DFT results

We ran PBEsol+SOC on ZrMn2 (Fd-3m) and found that its net magnetic moment is 0.53 μB per atom.
We ran r2SCAN+D3(BJ) on C10H9ClN2O (P-1) (remark: doubtful: the cell isn't fully relaxed) and found that its calculated smallest direct gap is 3.259 eV.
We ran LMBJ on CaN6 (Fddd) (-2.4% biaxial strain in the (100) plane) and found that its mean electron effective mass is 1.10 electron masses.
We ran PBEsol+D3(BJ) on Ag2ZnSnSTe3 (Cm) and found that its formation energy is -0.14 eV per atom.
When copper niobate (C2/m) is calculated with PBEsol+SOC (remark: not the ground state), the net magnetic moment is 0.11 μB per atom.
When RbZn2I5 (C2) is calculated with WC (remark: doubtful), the hole mass (harmonic mean over directions) is 0.858 m_e.
When pyrite-type manganese ditelluride (Pa-3) is calculated with r2SCAN+rVV10, the density is 6.116 g/cm³, the mean distance to the nearest neighbour is 2.825 Å, the lattice constant a is 6.958 Å and the shortest distance from Mn to another atom is 2.907 Å. Experiment gives MnTe2 (Pa-3) a density of 6.15 g/cm³ (from lattice constant) and a = 6.953 Å (C2).
When ScAgCr2O8 (I-4m2) is calculated with DFT-r2SCAN, the hole mass (harmonic mean over directions) is 2.184 m_e.
We ran DFT-PBEsol on CaTi2O4 (Cmcm) and found that its density of states within about 0.4 eV of the Fermi level is 0.411 states/eV per atom.
When KTlIn2ICl3 (Pm) is calculated with HSE12, the calculated band gap is 2.90 eV.
When La3V2N6 (I4/mmm) is calculated with PET-OMat-S (machine-learned potential), the volume is 13.9 Å³ per atom. Experiment gives it a volume of 14.01 Å³/atom (diffraction).
When Ti5Se4 (I4/m) is calculated with SevenNet-0 (machine-learned potential), the volume is 18.7 Å³ per atom.
When Sr2LiAl7 (P-4m2) is calculated with DFT-PBEsol (remark: without LO-TO splitting), the highest zone-center phonon frequency is 387 cm⁻¹.
When Hf4InC2Bi (P-6m2) is calculated with DFT-PBEsol, the reflectance at 589 nm is 49.68 %, the refractive index at 589 nm is 3.154, the extinction coefficient at 589 nm is 2.796, the refractive index at 193 nm is 1.567 and the extinction coefficient at 193 nm is 2.361.
We ran rVV10 on C9H5N (P-1) (at 1 GPa) and found that its hole mass (harmonic mean over directions) is 2.564 m_e.
We ran DFT-HSE06 on Na6AsPS8 (Pm) and found that its calculated smallest direct gap is 3.467 eV.